Calculated properties

When Hf2TiO6 [P2_1/c] is calculated with r²SCAN0, the calculated bandgap energy is 5.78 eV.
When Al2Si2O7 [C2/c] is calculated with DFT-HSE06, the calculated bandgap energy is 7.25 eV.
We ran DFT-HSE06 on Cu2InAlS4 [I-42m] and found that its calculated bandgap energy is 1.76 eV.
We ran r²SCAN+U on Fe2(C2O4)(HPO4)2·4H2O [P21/c] and found that its calculated bandgap energy is 2.91 eV.
We ran DFT-r2SCAN on ordered Hf0.25Ti0.75 [P6_3/mmc] and found that its calculated bandgap energy is 0.00 eV.
We ran DFT-HSE06 on Al2Ge2O7 [C2/c] and found that its calculated bandgap energy is 5.61 eV.
We ran an optimally tuned hybrid with spin-orbit coupling on 3R-CuAlO2 and found that its calculated bandgap energy is 4.00 eV.
We ran G0W0 with spin-orbit coupling on MgZn2S3 [Imm2] and found that its calculated bandgap energy is 4.25 eV.
When NaMg2F5 [Cmcm] is calculated with DFT-HSE06, the calculated bandgap energy is 8.49 eV.
We ran DFT-HSE06 on Ca2AsI [R-3m] and found that its calculated bandgap energy is 2.28 eV.
When Sr3AlP3 [Cmce] is calculated with r²SCAN+rVV10, the calculated bandgap energy is 1.40 eV.
When ordered Ga0.5Al0.5Sb [R3m] is calculated with HSEsol, the calculated bandgap energy is 1.04 eV.
When HgIn4As4Se [R3m] is calculated with DFT-HSE06, the calculated bandgap energy is 0.30 eV.
We ran DD-r²SCANH with spin-orbit coupling on Zn2PN3 [Cmc21] and found that its calculated bandgap energy is 4.74 eV. Measurements on Zn2PN3 (Cmc21) find a band gap of 3.7 eV (powder, diffuse reflectance).
We ran DFT-HSE06 on LiCuIn2Se4 [I-4] and found that its calculated bandgap energy is 1.56 eV. When LiCuIn2Se4 (alloy, I-42d) is measured, the band gap is 1.5 eV.
When Ca2CoRu3Si4 [P-4m2] is calculated with DFT-r2SCAN, the calculated bandgap energy is 0.00 eV.